Computed values

According to LDA, Y₃C (R3̄m, #166) has a mean atomic volume of 23.7 Å3/atom.
At the PET-OMat-S (machine-learned potential) level, Mo₂V₃ (R3̄m, #166) ([0001] axis strained uniaxially by -1.5%) shows a mean atomic volume of 14.3 Å3/atom.
At the r2SCAN level, silver(II) sulfate (P1̄, #2) shows a mean atomic volume of 13.7 Å3/atom.
According to LDA, diindium pentatelluride (C2/m, #12) ([010] axis strained uniaxially by +0.75%) has a mean atomic volume of 31.7 Å3/atom. In experiments on unstrained In2Te5 (C2/c), the volume is 35.19 Å³/atom (diffraction).
At the MS2 level, KCsSe (F4̄3m, #216) shows a mean atomic volume of 44.4 Å3/atom.
According to r2SCAN+rVV10, H4SnNBr3 (R3) has a mean atomic volume of 22.0 Å3/atom.
At the PBEsol level, LaK₂RbI₆ (R3, #146) shows a mean atomic volume of 49.5 Å3/atom.
According to PET-OMat-S+D3(BJ) (machine-learned potential), Al₂Ga₂BAs₅ (R3m, #160) (under biaxial strain of +0.5% in the (101̄0) plane) has a mean atomic volume of 21.1 Å3/atom.
According to optB88-vdW, Cd₂BaF₆ (Immm, #71) has a mean atomic volume of 15.6 Å3/atom.
According to r2SCAN, InCd₂CuSe₄ (Cm, #8) has a mean atomic volume of 26.7 Å3/atom.
According to rVV10, Hf₃Se₄Te₂ (P3m1, #156) has a mean atomic volume of 27.6 Å3/atom.
According to r2SCAN+SOC, AuAg₃Nb (Cm, #8) has a mean atomic volume of 17.3 Å3/atom.
At the r2SCAN level, GaAuPdCa (R3m, #160) shows a mean atomic volume of 20.8 Å3/atom.
According to LDA, fluorite-type strontium chloride (under biaxial strain of -3% in the (001) plane) has a mean atomic volume of 25.1 Å3/atom. Experiment gives unstrained SrCl2 (Fm-3m) a volume of 28.23 Å³/atom (diffraction).
At the HSE06 level, La₆AsP₂Sb₃ (C2/m, #12) shows a mean atomic volume of 31.4 Å3/atom.
According to r2SCAN+SOC, Mg4CuGa (I422) has a mean atomic volume of 18.9 Å3/atom.